formula  symmetry  system  method  result
tetragonal Be<sub>4</sub>CdTe<sub>5</sub>  I-4m2  -  r2SCAN+rVV10  net magnetic moment μ 0.00 μ_B/atom
monoclinic Ca<sub>7</sub>N<sub>9</sub>V<sub>3</sub>  P2<sub>1</sub>  -  r2SCAN meta-GGA  ΔE<sub>f</sub> -1.33 eV per atom
CaZr(BO3)2  R-3  -  a hybrid's calculation of manganese's light (HSE06 ΔSCF on r2SCAN+U's structure, scaled to measurement)  Mn²⁺ emission energy 2.319 eV
HoGaO3  Pnma  -  r2SCAN+U  density ρ 8.66 g cm⁻³; decomposition energy (negative if stable) 27 meV per atom
monoclinic NiSc<sub>2</sub>Si  P2<sub>1</sub>/m  -  r2SCAN meta-GGA  density ρ 4.19 g cm⁻³; decomposition energy (negative if stable) 33 meV per atom; cohesive energy per atom 5.05 eV per atom; D(E<sub>F</sub>) 0.19 per eV per atom
orthorhombic CsO<sub>6</sub>TaW  Imma  -  r2SCAN meta-GGA  B<sub>0</sub> 133 GPa
trigonal Hg<sub>7</sub>Nd<sub>2</sub>  P-3m1  -  r2SCAN meta-GGA  ΔE<sub>f</sub> -0.38 eV per atom
monoclinic ordered Sc<sub>0.125</sub>Ga<sub>0.875</sub>N  Cm  (0 0 1) facet  the study of adsorption in HSE06 (starting from r2SCAN's structures)  CO adsorption energy (HSE06) -1.09 eV